Crystal & Symmetry & Theory & Result & measured \\
\hline
monoclinic MnAuO$_2$ & C2/m & r2SCANh & calculated least direct gap 1.88 eV; density 9.41 g/cm³ & - \\
Ni6MnO8 & Cmmm & r2SCAN+U & calculated least direct gap 1.90 eV & - \\
hexagonal potassium calcium carbonate fluoride & P$\bar{6}$m2 & hybrid DFT (HSE06) & calculated least direct gap 6.17 eV & - \\
rhombohedral TiNb$_3$O$_6$ & R$\bar{3}$ & hybrid DFT (HSE06) & calculated least direct gap 1.53 eV; calculated band gap with spin-orbit coupling 1.36 eV & - \\
MgB2C2 & Pnnm & hybrid DFT (HSE06) & calculated least direct gap 2.62 eV & - \\
trigonal calcium magnesium nitride & P$\bar{3}$m1 & hybrid DFT (HSE06) & calculated least direct gap 3.30 eV & band gap 3.25 eV (powder, optical reflectance) \\
monoclinic ditellurium pentoxide & P2$_1$ & hybrid DFT (HSE06) & calculated least direct gap 3.50 eV; calculated band gap with spin-orbit coupling 3.25 eV & - \\
orthorhombic Li$_2$CdSiO$_4$ & Pmn2$_1$ & hybrid DFT (HSE06) & calculated least direct gap 4.89 eV; calculated band gap with spin-orbit coupling 4.61 eV; density 4.12 g/cm³; energy above competing phases -41 meV/atom & - \\
monoclinic Zr$_2$ON$_2$ & C2/m & hybrid DFT (HSE06) & calculated least direct gap 3.14 eV; calculated band gap with spin-orbit coupling 2.88 eV & - \\
cubic HgGa$_2$O$_4$ & Fd$\bar{3}$m & hybrid DFT (HSE06) & calculated least direct gap 2.25 eV & - \\
tetragonal double perovskite Sr$_2$GaSbO$_6$ & - & HSEsol & calculated least direct gap 3.55 eV; calculated band gap with spin-orbit coupling 3.55 eV; density 6.48 g/cm³; energy above competing phases -16 meV/atom & band gap 3.52 eV (powder, 295 K, diffuse reflectance), density 6.22 g/cm³ (tetragonal) \\
Na2ZnGeO4 & Pc & hybrid DFT (HSE06) & calculated least direct gap 4.62 eV; calculated band gap with spin-orbit coupling 4.53 eV; density 3.84 g/cm³; energy above competing phases -25 meV/atom & - \\